Simulation summary

r2SCAN meta-GGA predicts that beta-Li3TaO4 (space group C2/c) (-3% uniaxial strain along [100]) has a volume of 9.2 Å³/atom. Measurements on unstrained Li3TaO4 (C2/c) find a volume of 9.43 Å³/atom (293 K, diffraction).

r2SCAN meta-GGA gives W2Ta3Ni (space group #123) (sheared by +6.75% between the [001] and [100] axes) a computed band gap of 0.00 eV.

HSE06 hybrid DFT predicts that ScInGaCoO6 (space group R3) has an energy of formation of -2.09 eV/atom.

SevenNet-l3i5 (machine-learned potential) predicts that wolframite-type GaTaO4 (space group #13) has a volume of 11.0 Å³/atom.

PBE0 predicts that CuInI4 (space group #12) has a computed band gap of 1.40 eV.

DFT (PBEsol) gives In3Al2BP6 (space group P3m1) (at 6 GPa) a volume of 20.0 Å³/atom.

HLE17 predicts that In2ZrCl6 (space group #148) has a mean electron mass of 2.64 m_e.

PET-OMAD-S (machine-learned potential) gives Ti3TaAl2C2 (space group #156) (+1.5% equibiaxial strain in (10-10)) an energy relative to the unstrained cell of 6.080 meV/atom and a mean in-plane stress, positive in tension of 4.499 GPa.

PET-OMat-S (machine-learned potential) gives BaGe3S4 (space group #65) (remark: without LO-TO splitting) a top optical phonon of 261 cm-1.

PET-MAD-S 1.6 (machine-learned potential) predicts that Ta2WSiC4 (space group P3m1) (+2.25% biaxial strain in the (0001) plane) has an energy relative to the unstrained cell of 13.74 meV/atom and a mean in-plane stress, positive in tension of 7.374 GPa.

DFT-LDA gives Ba4Ge2N4Br2ICl (space group #1) (remark: doubtful: it includes the strain energy of another functional's geometry) an energy of formation of -1.43 eV/atom.

GAM predicts that Al2B5N4As3 (space group #44) has a computed band gap of 0.00 eV.

B1WC predicts that HgTe (space group #216) (-1% equibiaxial strain in (110)) has a volume of 33.8 Å³/atom. Experiment gives unstrained HgTe (F-43m) a volume of 33.85 Å³/atom (diffraction).

PET-OMat-S (machine-learned potential) predicts that Co4Ta2Si3Ge (space group #38) has an energy of formation of -0.39 eV/atom.

AM05 predicts that KNa4Br5 (space group #71) has a hole mass (harmonic mean over directions) of 1.401 m_e.

optPBE-vdW gives Y2RuZnC (space group #123) an energy of formation of -0.49 eV/atom.

PET-OMat-S (machine-learned potential) predicts that CaLaPt2Ni6B2 (space group #191) has an elastic constant C44 of 55.58 GPa, a Poisson's ratio (Hill average) of 0.323, a longitudinal speed of sound in a polycrystal of 4.893 km/s, a transverse speed of sound in a polycrystal of 2.501 km/s and an elastic Debye temperature of 348.6 K.

DFT (PBEsol) predicts that LaNiSn2 (space group #63) (+1.6% equibiaxial strain in (001)) has a density of states within about 0.2 eV of the Fermi level of 0.478 states/eV per atom, an energy relative to the unstrained cell of 4.995 meV/atom and a mean in-plane stress, positive in tension of 2.169 GPa.

r2SCAN meta-GGA predicts that triclinic CuWO4 (space group #2) (at a pressure of 1.5 GPa) has a density of states within about 0.4 eV of the Fermi level of 0.373 states/eV per atom.

DFT (PBEsol) predicts that YSc4N5 (space group #166) has a lowest optical phonon at the zone centre (negative if imaginary) of 115.9 cm⁻¹.

MS-B86bl predicts that Mo3Au2 (space group #139) has an energy of formation of 0.14 eV/atom.

MACE-MPA-0 (machine-learned potential) predicts that Ti9Hg3CN2 (space group P-3m1) has a volume of 14.6 Å³/atom.

PET-OMat-S (machine-learned potential) predicts that InGa6As4Sb3 (space group Cm) has a lowest optical phonon at the zone centre (negative if imaginary) of 39.00 cm⁻¹.

r2SCAN meta-GGA predicts that LiAg2 (space group #227) has a lowest optical phonon at the zone centre (negative if imaginary) of 29.87 cm⁻¹.